CsScS2 (space group P63/mmc), -1.5% uniaxial strain parallel to [1-100] by HSE06 -> mean atomic volume 25.6 Å3/atom
Sc2ZnO4 (space group R3m) by MACE-MPA-0 (machine-learned potential) -> mean atomic volume 12.6 Å3/atom
HfMoInN (space group P-3m1) by r2SCAN+D3(BJ)-ATM -> mean atomic volume 15.7 Å3/atom
NbPd2 (space group I4/mmm) by PET-OMAD-S (machine-learned potential) -> mean atomic volume 15.6 Å3/atom
Ca3MgCu2 (space group P4/mmm) by PBEsol -> mean atomic volume 24.2 Å3/atom
In2Al2GaSb4As (space group Imm2) by SevenNet-l3i5 (machine-learned potential) -> mean atomic volume 31.2 Å3/atom
ilmenite zinc metastannate, +3.6% uniaxial strain parallel to [0001] by WC -> mean atomic volume 11.8 Å3/atom
Sr3BPO3 (space group P63/mmc) by r2SCAN+D3(BJ) -> mean atomic volume 18.8 Å3/atom [measured: volume = 19.02 Å³/atom (diffraction)]
Nb3MoC2N2 (space group Pmm2) by PET-OMat-S (machine-learned potential) -> mean atomic volume 11.1 Å3/atom
RbNaZrF6 (space group P312) by PET-MAD-S 1.6 (machine-learned potential) -> mean atomic volume 19.1 Å3/atom
Ba5S4Se (space group C2/m) by PBEsol -> mean atomic volume 32.4 Å3/atom
Zr6Ta3Ir2Rh (space group Cmmm) by BEEF-vdW -> mean atomic volume 19.2 Å3/atom
Ba3Mg4O7 (space group Immm) by r2SCAN -> mean atomic volume 16.7 Å3/atom
rock-salt VN (space group Fm-3m) by LDA -> mean atomic volume 8.3 Å3/atom [measured: volume = 8.79 Å³/atom (diffraction)]
MgFePt2 (space group P4/mmm), biaxial ε∥ = +1%, (001) plane by revTPSS -> mean atomic volume 14.6 Å3/atom
Sr2Al2Si2PN5 (space group P1) by PBEsol -> mean atomic volume 13.7 Å3/atom